Within GGA-PBEsol, BeNa2I3Br (Cm) (fixed BeAg2I3Br cell) is found to have a computed Eg of 3.74 eV.
Within HSE06, La3GeS2 (Immm) is found to have a computed Eg of 0.00 eV.
Within HSE06, ordered Ga0.2Al0.8P (I-4) ((001) biaxial strain, ε = +1.6%) is found to have a computed Eg of 2.11 eV.
Au3Ag2 (C2/m) (pressurized to 8 GPa) was studied in HSE06, where its computed Eg equals 0.00 eV.
RhNiCuSn (F-43m) was studied in vdW-DF3-opt2, where its computed Eg equals 0.00 eV.
Within PBE0, CdSiN2 (I-42d) ((001) biaxial strain, ε = -1.5%) is found to have a computed Eg of 3.78 eV.
In4Al2P3Sb3 (P3m1) (+0.8% strain applied along the [11-20] axis) was studied in GGA-PBEsol, where its computed Eg equals 0.00 eV.
Within HSE06, SrSnV2O8 (P-3m1) ((11-20) biaxial strain, ε = -1.5%) is found to have a computed Eg of 4.85 eV.
Within HSE06, Ba3Sb2O8 (R-3m) is found to have a computed Eg of 4.67 eV.
SiO2 (P1) was studied in vdW-DF-cx, where its computed Eg equals 6.34 eV. When SiO2 (P3221) is measured, the optical gap is 8.5 eV (the onset of absorption, not the exciton's peak, at 80 K, by optical absorption, on a single crystal).
Y2AgSn (Fm-3m) was studied in HSEsol, where its computed Eg equals 0.00 eV.
Within HSE06, Cd8S6SeTe (R3m) (-2% uniaxial strain along [0001]) is found to have a computed Eg of 0.65 eV.
La2ScSn2 (Immm) was studied in GGA-PBEsol, where its computed Eg equals 0.00 eV.
Within HSE06, Ti2Se3 (R-3c) (remark: doubtful) is found to have a computed Eg of 0.89 eV.
Within HSE06, MoAuSe4 (P2/m) is found to have a computed Eg of 0.00 eV.
ordered Sc0.75Ga0.25N (Pmmn) (fixed Sc3InN4 cell) was studied in r2SCANh, where its computed Eg equals 1.53 eV.